DFT results

| formula | space group | lab value | method | remark | result |
|---|---|---|---|---|---|
| α-manganese molybdate | - | formation enthalpy = -284.8 kcal/mol, or -2.058 eV/atom (298 K, solution calorimetry) | rev-vdW-DF2 | - | formation energy -1.94 eV/atom |
| potassium lead chloride | #14 | - | PBE | it relaxed far from the starting structure | bulk modulus 16 GPa |
| KSb | #14 | formation enthalpy = -83 kJ/mol (298 K, thermochemical tables) | AM05 | - | formation energy -0.41 eV/atom |
| CASN | #9 | - | vdW-DF3-opt2 | - | formation energy -1.50 eV/atom |
| PbPd3 | #221 | a = 4.01 Å (L1_2 (AuCu3 type)) | r2SCAN | - | lattice constant a 4.084 Å |
| BGSe | #7 | band gap = 2.64 eV | B3LYP | - | theoretical least direct gap 2.58 eV |
| hexagonal lutetium manganite | #185 | - | PBE0 | - | elastic constant C33 362 GPa; elastic constant C44 109 GPa; elastic constant C66 60.8 GPa |
| dolomite (calcium magnesium carbonate) | - | volume = 10.71 Å³/atom (diffraction) | r²SCAN+D4 | - | volume 10.6 Å³/atom |
| anti-NiAs-type chromium monohydride | - | - | BEEF-vdW | - | volume 6.8 Å³/atom |
| wakefieldite (cerium vanadate) | - | - | PBE | - | formation energy -2.98 eV/atom |
| B2 MgAg | Pm-3m | volume = 18.16 Å³/atom (diffraction) | r²SCAN, at 300 K with vibrations | - | volume 18.4 Å³/atom |
| SnBa2CsS4Cl | #14 | volume = 30.44 Å³/atom (153 K, diffraction) | LAK | - | volume 32.2 Å³/atom |